hexagonal Rh2Ta9S6 in P-62m, no. 189; r2SCAN; magnetic moment 0.00 μ_B/atom
orthorhombic BaAg(210) in Pnma, no. 62; r2SCAN; surface formation energy 0.44 J m-2
tetragonal Ag2MgSnSe4 in I-42m, no. 121; an optimally tuned hybrid (PBE-based); optimally tuned short-range exact-exchange fraction 33.0 %; position variance ⟨r²⟩ − ⟨r⟩² of the tuning Wannier function 2.40 Å²
triclinic Li2FeW2O8(012) in P-1, no. 2; HSE06, as a correction to r²SCAN+rVV10 (remark: about 0.7 eV less on a face of like energy); ionization energy I from DFT-HSE06 5.94 eV; depth of the HSE06 conduction band edge below the vacuum level at the most stable surface 3.49 eV
cubic Rb2LiYI6 in Fm-3m, no. 225; an estimate of Ce³⁺'s light (r²SCAN+U ΔSCF and a learned potential's force constants); estimated Ce³⁺ Stokes shift 0.08 eV; estimated spectral width of each of the two luminescence bands of trivalent cerium at 300 K 108 meV
luzonite Ga0.75Al0.25As; DD-r²SCANH with spin-orbit coupling; computed VBM–CBM gap 1.64 eV [observed: Ga0.75Al0.25As (alloy, F-43m): band gap 1.81 eV (film, 300 K, direct, reflectivity)]
rhombohedral ordered LiTa0.75Nb0.25O3 in R3, no. 146; r²SCAN+rVV10; mean atomic volume 10.4 A^3/atom
orthorhombic Cs2AgTaSe4 in Fddd, no. 70; r2SCAN; electronic contribution to the dielectric constant from r2SCAN 4.00